First-principles data

Measurements on TiBaO3 (tetragonal, P4mm) find a band gap of 3.2 eV. r2SCAN gives TiBaO₃ (space group C222₁) a calculated largest energy gap near the Fermi level of 2.535 eV and a calculated E_LUMO − E_HOMO of 2.535 eV.

In experiments on CoSi (P213), the formation enthalpy is -100 kJ/mol, or -0.52 eV/atom (298 K). PBE gives B20 CoSi (space group P2₁3) (remark: doubtful: it includes the strain energy of another functional's geometry) a formation enthalpy of -0.6 eV per atom.

r2SCAN gives Mg2CrMoO8 (space group Amm2) (remark: doubtful: it includes the strain energy of another functional's geometry) a formation enthalpy of -2.4 eV per atom.

PBEsol predicts that scheelite-type ZrGeO₄ (001) (5.3 Å film) has an electron affinity (EA) of 3.8 eV.

PBE0@PBE gives wurtzite BeO (11-20) (5.4 Å film) an ionisation energy of 9.1 eV.

PBEsol gives a neutral P vacancy in CuCaP (space group P6₃/mmc) (24-atom cell, from the pure elements) an E_f of 3.9 eV.

PET-OMat-S (machine-learned potential) predicts that a neutral B vacancy (site 6 of 6) in B₂NP (space group Cm) (24-atom cell, from the pure elements) has an E_f of 2.6 eV.

When Ga3Hf5 (P63/mcm) is measured, a = 7.962, c = 5.677 Å (diffraction). PBE gives Ga₃Hf₅ (space group P6₃/mcm) a lattice parameter a of 8.023 Å and a c lattice constant of 5.711 Å.

revPBE gives a 2D slab of Ge₃H (with F for the outermost H) a calculated lowest direct band-gap energy E_dir of 0.219 eV.

PBEsol predicts that a Zn dopant on an Al site (site 1 of 2) in C14 Al₂Zr (space group P6₃/mmc) (1 in 24) has a substitution energy E_sub of 0.0 eV.

PBE+SOC gives Sn3Ge5 (space group P-43m) an electronic density of states near the Fermi level (within about 0.4 eV) of 0.073 states/eV per atom.

LDA predicts that Pb₄AuCo (100) (space group I422) (6.9 Å film) has a work function φ of 3.9 eV.

SevenNet-0 (machine-learned potential) predicts that Y2BiO2 (space group I4/mmm) has a volume per atom of 21 Å³/atom.

LDA gives the (110) surface of PdSn4 (space group Ccce) (8.6 Å film) a work function φ of 4.3 eV.

PBE predicts that NbTaAsP (100) (space group Imm2) (8.3 Å film) has a work function φ of 4.7 eV.

As measured, AlIr (Pm-3m) has a = 2.977 Å (B2) and a density of 13.709 g/cm³ (X-ray). LDA gives CsCl-type AlIr a lattice parameter a of 2.978 Å, a density of 13.78 g/cc, an average nearest-neighbor distance of 2.579 Å and a smallest interatomic separation of 2.579 Å.